Compound & Symmetry & System & Functional & Remark & Result & measured \\
\hline
theta-Al$_2$O$_3$ & - & Hf$_\text{Al}$–Hf$_\text{Al}$ & HSE & the host may rearrange around Hf_Al–Hf_Al(-2) & association energy (> 0 is attractive) for Hf$_\text{Al}$ (q = -1) + Hf$_\text{Al}$ (q = -1) → (Hf$_\text{Al}$–Hf$_\text{Al}$) (q = -2) 0.74 eV & - \\
monoclinic PtAgCl$_6$ & No. 15 & - & r²SCAN+rVV10 & - & E$_{exfol}$ 13.6 meV Å⁻²; exfoliation energy E$_{exf}$ 58 meV atom⁻¹; single-layer ionisation potential 7.31 eV; single-layer electron affinity 6.90 eV & - \\
rutile GeO$_2$ & - & F$_\text{O}$–V$_\text{O}$ & HSE & shallow levels aren't counted & highest thermodynamically stable charge state 3 e; lowest stable charge state 0 e & - \\
monoclinic K$_3$BAs$_2$ & No. 15 & V$_\text{K}$, Wyckoff 4e, x = 0, y = 0.15, z = 0.25 & r²SCAN+rVV10 with HSE06 band edges & further charges may be stable & charge-state transition level (0/1-) referenced to the VBM 0.07 eV; charge-state transition level (0/1-) under the CBM 2.03 eV & - \\
tetragonal MnBaSbF & No. 129 & - & r²SCAN+rVV10 & - & calculated E$_g$ (direct) 1.11 eV; bandgap calculated with spin–orbit coupling (SOC) 0.98 eV & - \\
trigonal Co$_3$Fe$_2$Ge(01-12) & No. 164 & outermost layer Co3Fe2Ge, subsurface Co3Fe2Ge & r²SCAN & - & vacuum work function 4.79 eV & - \\
tetragonal CuZr$_4$P & No. 124 & dilute Al impurity & r²SCAN & it replaces P; with a chemical potential of -3.6 eV for the replaced atom & solution energy relative to the elemental solute -1.61 eV & - \\
orthorhombic SrSnO3 & Pnma & (010) surface, ending in O over Sn, from the bulk band edges & r²SCAN & - & ionization energy 6.26 eV & SrSnO3 (Pnma): ionisation energy 8.024 eV (film, 11 nm, in situ UPS) \\
ε-Bi$_2$O$_3$ & - & Eu$_\text{Bi}$ & r²SCAN with HSE06 band edges & - & number of unpaired spins in charge state 0 6; number of unpaired spins in charge state -1 7 & - \\
monoclinic Mg$_2$Te$_2$O$_7$ & No. 8 & H$_\text{i}$, host decomposition products as atomic reservoirs & r²SCAN with HSE06 band edges & - & formation energy at the VBM for charge state +1 -1.30 eV; formation energy at the VBM for charge state -1 4.87 eV & - \\
SnO & P4/nmm & Fe migration by the interstitial mechanism, tetragonal, charge +1, unpaired electrons: 3 & r²SCAN & - & migration energy for two-dimensional diffusion in the (0 0 1) plane 0.46 eV; three-dimensional diffusion barrier (upper limit) 0.65 eV & - \\
monoclinic TiScTe$_4$ & No. 10 & - & r²SCAN+rVV10 & - & bulk layer spacing d 6.55 Å; minimum interatomic separation between neighbouring layers 3.82 Å & - \\
LaRhO3 & Pnma & Cl on O's site, site 8d at 0.2 0.55 0.7 & r²SCAN with HSE06 band edges & further charges may be stable & number of unpaired spins in charge state +1 0.00; number of unpaired spins in charge state 0 1 & - \\
MnVSbO6 & Pbcn & (001) surface, ending in O over O and O & r²SCAN+U & - & specific surface energy 1.51 J/m^2 & - \\
rhombohedral SrGa$_3$B$_4$O$_{12}$(01-12) & No. 155 & outermost layer GaB, subsurface 2 O & r²SCAN & - & direction-averaged surface stress (tensile positive) 2.0 N/m & - \\
tetragonal Ga$_4$Ba(1 1 2) & No. 139 & outermost layer Ga, subsurface BaGa$_2$ & r²SCAN & - & direction-averaged surface stress (tensile positive) 1.7 N/m & - \\
BaHfS3 & Pnma & (010) surface, ending in S over Hf and, on the other side, ending in BaS over S & r²SCAN & - & mean specific surface energy 0.62 J/m^2; average isotropic surface stress (positive = tensile) 0.9 N/m & - \\
orthorhombic CsAs$_2$Se$_3$ & No. 62 & V$_\text{Se}$, on the 8d position, fractional coordinates 0.12, 0.51, 0.34 & DD-RSH-CAM & further charges may be stable & charge-state transition level (2+/1+) referenced to the VBM 0.82 eV; charge-state transition level (2+/1+) under the CBM 1.53 eV; charge-state transition level (1+/0) referenced to the VBM 1.15 eV; charge-state transition level (1+/0) under the CBM 1.20 eV; charge-state transition level (0/2-) referenced to the VBM 2.00 eV; charge-state transition level (0/2-) under the CBM 0.36 eV & - \\
rhombohedral SnCoF$_6$(01-12) & No. 148 & outermost layer half a plane of F, subsurface 2 F and CoSn, from the bulk band edges & HSE & - & electron affinity 5.00 eV & - \\
AlScO$_3$ perovskite(0 0 1) & - & outermost layer 2 O, subsurface O, from the bulk band edges & HSE & - & ionization energy 7.66 eV & - \\
tetragonal AgBaTeF(1 0 1) & No. 129 & outermost layer Te, subsurface AgF & r²SCAN+rVV10 & - & vertical relaxation of surface tellurium (negative towards the centre of the slab) 0.06 Å & - \\
Zr4SiC3 & P63/mmc & (10-10) surface, ending in Si (out of Zr2SiC2) over 2 Zr (out of Zr4C2), 2 C (out of Zr2SiC2), Zr2Si (out of Zr2SiC2), Zr2C2 (out of Zr4C2), Zr2C2 (out of Zr2SiC2) and Zr2SiC2 & r²SCAN & - & vertical relaxation of surface silicon (negative towards the centre of the slab) -0.84 Å & - \\
triclinic HgBiN(0 1 0) & No. 2 & outermost layer Bi$_2$Hg, subsurface Hg and, on the other side, outermost layer 4 N, subsurface Bi$_2$Hg & r²SCAN+rVV10 & - & mean specific surface energy 0.057 J/m^2; work of cleavage 7.1 meV Å⁻²; average isotropic surface stress (positive = tensile) -0.1 N/m & - \\
AgGa$_{0.625}$In$_{0.375}$Se$_2$ & No. 122 & statistically disordered mixed crystal & r²SCAN+rVV10 & - & average first-neighbour In–Se interatomic distance 2.59 Å; average first-neighbour Ga–Se interatomic distance 2.42 Å & - \\
orthorhombic SiSe2 & Ibam & (100) surface, ending in Se over Si & r²SCAN+rVV10 & - & vertical relaxation of surface selenium (negative towards the centre of the slab) 0.05 Å & - \\
Sr2Nb5O9 & P4/mmm & (101) surface, ending in half a plane of O over Nb2O2, 2 O and SrNbO & r²SCAN & - & vacuum work function 3.08 eV & - \\
stannite ZnCu$_2$SiS$_4$ & No. 121 & Li$_\text{Zn}$, under the most favorable growth conditions for the defect & r²SCAN with HSE06 band edges & - & defect formation energy with E$_F$ halfway between the VBM and CBM -0.34 eV & - \\
La2Pd4InGa3 & P-4m2 & (100) surface, ending in LaPd2Ga2 over LaPd2InGa and, on the other side, ending in LaPd2InGa over LaPd2Ga2 & r²SCAN & - & mean specific surface energy 1.09 J/m^2; average isotropic surface stress (positive = tensile) 0.9 N/m & - \\
monoclinic Pr$_2$(HPO$_3$)$_3$·H$_2$O & No. 14 & V$_\text{Pr}$, 4e site (0.09, 0.21, 0.46), in equilibrium with the decomposition products of the host & r²SCAN with HSE06 band edges & - & defect formation energy with E$_F$ halfway between the VBM and CBM 2.90 eV & - \\
monoclinic MgCl$_2$O$_8$(0 0 1) & No. 14 & outermost layer half a plane of O, subsurface half a plane of O, half a plane of Cl, half a plane of O, half a plane of O and Mg & r²SCAN & - & specific surface energy 0.17 J/m^2 & - \\
Na3As & P63/mmc & Mg on Na's site, site 2b at 0 0 0.25, in the growth that favours it most & r²SCAN with HSE06 band edges & - & defect formation energy with E$_F$ halfway between the VBM and CBM -0.43 eV & - \\
half-Heusler BiNiY(1 0 0) & No. 216 & outermost layer Ni, subsurface YBi, from the bulk band edges & r²SCAN & - & ionization energy 3.71 eV & - \\